Computed values

Formula & Space group & System & Method & Remark & Result & measured \\
\hline
CdMg3O6Zn2 & Cm, #8 & -1.2% (001) biaxial strain & MACE-MPA-0 (machine-learned potential) & - & mean atomic volume 12.8 Å^3/atom & - \\
Bi2O2Se & I4/mmm, #139 & - & PW91 & - & calculated band-gap energy 0.41 eV & - \\
O4SiTi & P2, #3 & -3.6% [010] uniaxial strain & DFT (PBEsol) & - & mean atomic volume 16.0 Å^3/atom & - \\
C5Si4Sn & R3m, #160 & at 3 GPa & r2SCAN meta-GGA & - & mean atomic volume 11.3 Å^3/atom & - \\
AlO3Ti & R-3, #148 & - & SevenNet-0 (machine-learned potential) & - & formation energy -2.94 eV/atom & - \\
AlIn3O6 & R3, #146 & - & DFT (PBE) & - & CBM effective mass 0.22 m0 & - \\
GeSiC2 & R3m & - & DFT (PBE) & without LO-TO splitting & top zone-centre optical mode 897 cm⁻¹ & - \\
monoclinic CoSb2 & - & (001) biaxial strain, ε∥ = +3%, ε⊥ = 0 & PET-OMat-S (machine-learned potential) & - & energy difference ΔE with respect to the unstrained lattice 25.44 meV per atom; mean biaxial stress (tension positive) 6.196 GPa & - \\
TaTiRu2 & P4/mmm & - & DFT (PBEsol) & - & mean atomic volume 14.9 Å^3/atom & - \\
In3SbTe6 & R3m, #160 & - & vdW-DF-cx & - & calculated band-gap energy 0.00 eV & - \\
CNZr2 & Fd-3m, #227 & - & LAK & - & DOS within ~0.4 eV of EF 0.237 states/eV per atom & - \\
Sb & I4_1/amd, #141 & - & DFT (PBE) & - & DOS within ~0.2 eV of EF 0.543 states/eV per atom; average vF 13.63 10⁵ m/s & - \\
B1 CrN & - & -1% [111] uniaxial strain & SevenNet-0 (machine-learned potential) & not the ground state & mean atomic volume 9.0 Å^3/atom & unstrained CrN (Fm-3m): volume 8.92 Å³/atom (diffraction) \\
FeNi2O3 & P-3m1, #164 & +1.6% (10-10) biaxial strain & vdW-DF-C09 & not the ground state & mean atomic volume 9.2 Å^3/atom & - \\
Mo3NbS8 & Imm2, #44 & +2.4% (010) biaxial strain & DFT-LDA & doubtful & DOS within ~0.4 eV of EF 0.234 states/eV per atom & - \\
CrN8W7 & P3m1, #156 & - & DFT (PBEsol) & - & formation energy -0.44 eV/atom & - \\
As2CoEuMn & I-4m2, #119 & uniaxially strained by +2.4% along [110], zero transverse strain & DFT (PBEsol) & - & calculated band-gap energy 0.00 eV & - \\
tetragonal BaO3Ti & P4mm, #99 & -1.5% (001) biaxial strain & DFT-LDA & - & average high-frequency dielectric constant 6.085; isotropically averaged refractive index n(λ → ∞) 2.467; refractive index difference ne − no -0.182 & unstrained BaO3Ti (P4mm): electronic permittivity 5.76 (approximate, square of visible refractive index 2.4), refractive index 2.4 (average), size of the birefringence 0.064 (single crystal, at 600 nm) \\
WVSe4 & Cmmm & - & HSE06 hybrid DFT & - & largest atomic spin magnetic moment 1.700 Bohr magnetons & - \\
MoS2Se2W & - & atomically thin sheet & GFN1-xTB (tight binding) & - & calculated lowest direct band-gap energy E_dir 1.723 eV & - \\
CuFeLa4O8 & Cmmm, #65 & +0.8% (010) biaxial strain & DFT (PBEsol) & - & calculated band-gap energy 0.00 eV & - \\
GeN4Si2 & Imma, #74 & - & PET-MAD-S 1.6+D3(BJ) (machine-learned potential) & - & mean atomic volume 8.7 Å^3/atom & - \\
IrNi2PdSi4 & Pm, #6 & - & SCAN & doubtful: it includes the strain energy of another functional's geometry & formation energy -0.59 eV/atom & - \\
LiNbO4Zn & P4_122, #91 & +1% (100) biaxial strain & DFT (PBEsol) & - & calculated band-gap energy 2.87 eV & - \\